PBEsol predicts that LiZnP (P6_3mc) (remark: without LO-TO splitting) has a top optical phonon of 342 cm⁻¹. As measured, LiZnP (F-43m) has a highest zone-centre phonon of 363 cm⁻¹ (Raman scattering).

HSE06 predicts that Ni4CuAgAl6 (C2/m) has a calculated band gap of 0.00 eV.

HSE12s gives CaFeCoP2 (I-4m2) a calculated band gap of 0.00 eV.

PET-OMAD-S (machine-learned potential) predicts that SrLaAgSSe2 (Cmcm) has an energy of formation of -1.57 eV per atom.

PBEsol gives Ru2AlGe (P4/mmm) a volume of 13.2 Å³ per atom.

PET-OMat-S (machine-learned potential) gives ordered Rb0.5Cs2.5P (P3m1) a bulk modulus of 10 GPa.

RPA@r2SCAN gives Mo2VRh (P4/mmm) an energy of formation of 0.03 eV per atom.

r²SCAN predicts that ordered Mo0.375W0.625 (Cmmm) has a resistivity at 300 K of 6.0 μΩ cm.

HSE06+D3 predicts that ZrS3 (P2_1/m) (ε_[100] = -1%, uniaxial) has a longest distance from Zr to its first shell of neighbours of 2.696 Å and a mean transverse strain of 0.211 %.

PET-OMat-S (machine-learned potential) gives LiAu5Al (P4/mmm) a lowest optical phonon at the zone centre (negative if imaginary) of 53.44 cm⁻¹.

PBEsol predicts that LiVO3 (Cm) has a volume of 15.3 Å³ per atom.

PBEsol gives SrPtWO6 (P312) a static permittivity of 13.5.

r²SCAN predicts that Nb2RuAl3 (P63/mmc) has a resistivity from phonons at 300 K (in the basal plane) of 53.35 μΩ cm, a resistivity from phonons at 300 K (along c) of 37.27 μΩ cm, an electron-phonon coupling constant λ of 0.461 and an electrons' mean free path at 300 K of 3.586 nm.

SCAN predicts that Sn2Se3 (R-3m) has a calculated band gap of 0.00 eV.

Stillinger-Weber (force field) gives ordered CdSe0.5Te0.5 (P-4m2) (ε_[001] = -1.5%, uniaxial) an energy relative to the unstrained cell of 1.079 meV/atom and a uniaxial stress, positive in tension of -0.757 GPa.

PBEsol predicts that Ca2La4Sn2CN (I4/mmm) (remark: without LO-TO splitting) has a top optical phonon of 400 cm⁻¹.

HSE06+D3 predicts that SrI2 (R-3m) has a lattice constant a of 4.805 Å, a lattice constant c of 21.41 Å, a density of 3.973 g/cm³ and a mean distance to the nearest neighbour of 3.293 Å. In the lab, SrI2 (Pbca) shows a density of 4.55 g/cm³.

rMS-RPBEl predicts that AgSc4Zr (P4/mmm) has a density of states within about 0.2 eV of the Fermi level of 1.387 states/eV per atom.

HISS gives Ti4GePN2 (P-6m2) (on the lattice of V4GePN2) a calculated band gap of 0.00 eV.

PBEsol predicts that AgBiSeF2 (Cmcm) has a mean electronic relative permittivity of 5.729 and a long-wavelength refractive index (mean over directions) of 2.394.

HSE06 predicts that ordered InP0.75As0.25 (P3m1) (ε_[0001] = +0.8%, uniaxial) has a lattice constant a of 4.195 Å, a lattice constant c of 13.90 Å, a density of 4.916 g/cm³, a mean distance to the nearest neighbour of 2.573 Å, a shortest distance from P to its first shell of neighbours of 2.567 Å and a longest distance from P to its first shell of neighbours of 2.575 Å.

PBEsol gives BaLaHf2O6 (P4/mmm) an energy of formation of -3.31 eV per atom.

PBEsol gives Ag3PS4 (Pmn2_1) ((001)-plane biaxial strain: +1.5%) a calculated band gap of 0.97 eV. In the lab, unstrained Ag3PS4 (Pmn21) shows a band gap of 2.43 eV (powder, diffuse reflectance).

PET-MAD-S 1.6 (machine-learned potential) predicts that TaTiN2 (Pmn21) has an energy of formation of -1.26 eV per atom.